DFT results

Within rVV10, Cu5Ga (Cmmm) (+2% biaxial strain in the (001) plane) is found to have an average DOS within approximately ±0.2 eV of the Fermi level of 0.326 states/eV per atom.

Within AM05, W2CuNi (P4/mmm) is found to have an average DOS within approximately ±0.2 eV of the Fermi level of 1.029 states/eV per atom and an avg. Fermi velocity vF of 3.244 10⁵ m/s.

Within r²SCAN+D3(BJ)-ATM, Ti6In2N (P-3m1) is found to have an average DOS within approximately ±0.2 eV of the Fermi level of 1.065 states/eV per atom.

Within r²SCAN+SOC, NbW3 (Immm) (at 2 GPa) is found to have an average DOS within approximately ±0.2 eV of the Fermi level of 0.364 states/eV per atom and an avg. Fermi velocity vF of 7.623 10⁵ m/s.

Within SCAN, NbMo2Al (Ama2) (on the lattice of WMo2Al) is found to have an average DOS within approximately ±0.2 eV of the Fermi level of 0.618 states/eV per atom.

Within r2SCAN, β-MoB (Cmcm) (+1.2% biaxial strain in the (100) plane) is found to have an average DOS within approximately ±0.2 eV of the Fermi level of 0.433 states/eV per atom, an avg. Fermi velocity vF of 6.065 10⁵ m/s, a strain energy of 5.807 meV/atom and a mean in-plane stress (negative in compression) of 7.364 GPa.

Within WC, ZnMg2 (I4/mcm) is found to have an average DOS within approximately ±0.2 eV of the Fermi level of 0.380 states/eV per atom.

Within LAK, TaPt (P4/nmm) is found to have an average DOS within approximately ±0.2 eV of the Fermi level of 0.391 states/eV per atom and an avg. Fermi velocity vF of 6.381 10⁵ m/s.

Ga2Al2N3As (P3m1) was studied in MN15-L, where its average DOS within approximately ±0.2 eV of the Fermi level equals 0.131 states/eV per atom.

Within LDA+U, cubic perovskite SrFeO3 (Pm-3m) (+3% uniaxial strain along [001]) is found to have an average DOS within approximately ±0.2 eV of the Fermi level of 0.266 states/eV per atom, a spin polarisation near the Fermi level of 12.94 %, a highest spin magnetic moment among all atomic sites of 3.816 μ_B, a strain energy of 6.334 meV/atom and a uniaxial normal stress (compression negative) of 6.355 GPa. As measured, SrFeO3 (Pm-3m) has an ordered moment of 2.96 μB (for Fe, at 2 K, by neutron diffraction, on a single crystal).

Ge2Si (P-62m) was studied in optB86b-vdW, where its average DOS within approximately ±0.2 eV of the Fermi level equals 0.462 states/eV per atom.

Within HSE06, CuAl7 (Pmmm) (on the lattice of AgAl7) is found to have an average DOS within approximately ±0.2 eV of the Fermi level of 0.315 states/eV per atom.

Within r²SCAN+rVV10, rhombohedral LaFeO3 (-2% uniaxial strain along [0001]) (remark: doubtful: the average over energy may be far from the value at the Fermi level itself, and can even change the other way) is found to have an average DOS within approximately ±0.2 eV of the Fermi level of 0.256 states/eV per atom.

Within SOGGA, Co2GaAl (Fm-3m) is found to have an average DOS within approximately ±0.2 eV of the Fermi level of 0.577 states/eV per atom and an avg. Fermi velocity vF of 2.843 10⁵ m/s.

AgAl (P4/mmm) was studied in LAK, where its average DOS within approximately ±0.2 eV of the Fermi level equals 0.332 states/eV per atom, its avg. Fermi velocity vF equals 10.44 10⁵ m/s, its Drude plasma energy ħω_p averaged over directions equals 8.229 eV, its Drude plasma frequency for light polarized in the basal plane equals 8.380 eV, its Drude plasma frequency for light polarized along c equals 7.917 eV and its orientationally averaged ρλ figure of merit equals 8.896 10⁻¹⁶ Ω m².

HfAl2Si (I4/mmm) was studied in HISS+SOC, where its average DOS within approximately ±0.2 eV of the Fermi level equals 0.295 states/eV per atom and its avg. Fermi velocity vF equals 7.251 10⁵ m/s.

ZrSn2Te6 (C2/m) was studied in HSE06+D3(BJ), where its average DOS within approximately ±0.2 eV of the Fermi level equals 0.388 states/eV per atom.

W2Mo2Al3Pt (Cmm2) (on the lattice of W2Mo2Ir3Pt) was studied in HSE06, where its average DOS within approximately ±0.2 eV of the Fermi level equals 0.402 states/eV per atom.

Within HSE06, Ta2Mo2CN3 (Pm) (remark: doubtful: the k-mesh, or the interpolation on it, may be too coarse) is found to have an average DOS within approximately ±0.2 eV of the Fermi level of 0.193 states/eV per atom.

Within LDA (VWN), CuInSn (P6_3mc) (on the lattice of AuInSn) is found to have an average DOS within approximately ±0.2 eV of the Fermi level of 0.498 states/eV per atom.

Within HSE06, MgTiCu4 (Cmmm) is found to have an average DOS within approximately ±0.2 eV of the Fermi level of 0.324 states/eV per atom, a Voigt–Reuss–Hill shear modulus of 49.29 GPa, a Young's modulus (Voigt–Reuss–Hill average) of 129.2 GPa, a VRH Poisson's ratio of 0.311, a longitudinal wave speed cL in a polycrystal of 5.197 km s⁻¹ and a polycrystalline shear wave velocity of 2.724 km s⁻¹.

CaCu5-type SrPt5 was studied in r2SCAN, where its average DOS within approximately ±0.2 eV of the Fermi level equals 0.569 states/eV per atom, its Drude plasma energy ħω_p averaged over directions equals 4.883 eV, its Drude plasma frequency for light polarized along c equals 5.525 eV, its orientationally averaged ρλ figure of merit equals 12.43 10⁻¹⁶ Ω m², its resistivity–mean free path product in the basal plane equals 15.13 10⁻¹⁶ Ω m² and its ρ0λ along c equals 9.164 10⁻¹⁶ Ω m².

SrMgZnGa2 (I-4m2) was studied in PBEsol, where its average DOS within approximately ±0.2 eV of the Fermi level equals 0.420 states/eV per atom.

InGa2AlN2As2 (Pm) (at 6 GPa) was studied in PBEsol+D3(BJ), where its average DOS within approximately ±0.2 eV of the Fermi level equals 0.145 states/eV per atom.

Ti2GeN (R-3m) was studied in r2SCAN (remark: doubtful: the average over energy may be far from the value at the Fermi level itself, and can even change the other way), where its average DOS within approximately ±0.2 eV of the Fermi level equals 0.613 states/eV per atom and its avg. Fermi velocity vF equals 4.162 10⁵ m/s.

Ge3C (R3m) (-0.75% uniaxial strain along [11-20]) was studied in r2SCAN (remark: doubtful: the average over energy may be far from the value at the Fermi level itself, and can even change the other way), where its average DOS within approximately ±0.2 eV of the Fermi level equals 0.112 states/eV per atom.

MgCd2SnO4 (R3m) was studied in PBEsol, where its average DOS within approximately ±0.2 eV of the Fermi level equals 0.117 states/eV per atom.

Within LDA, Cr4N (Cmmm) (at 2.5 GPa) is found to have an average DOS within approximately ±0.2 eV of the Fermi level of 1.104 states/eV per atom.

Within rMS-RPBEl, Ca3Ru2Au (P4/mmm) is found to have an average DOS within approximately ±0.2 eV of the Fermi level of 0.578 states/eV per atom, a spin polarisation near the Fermi level of 5.48 % and a highest spin magnetic moment among all atomic sites of 0.965 μ_B.

C15 LaPt2 (Fd-3m) was studied in rVV10, where its average DOS within approximately ±0.2 eV of the Fermi level equals 0.430 states/eV per atom.

Within SCAN, Li3Tl (Fm-3m) is found to have an average DOS within approximately ±0.2 eV of the Fermi level of 0.362 states/eV per atom and an avg. Fermi velocity vF of 9.046 10⁵ m/s.

Ni2Cu2Sn (I4mm) was studied in vdW-DF-cx, where its average DOS within approximately ±0.2 eV of the Fermi level equals 0.613 states/eV per atom.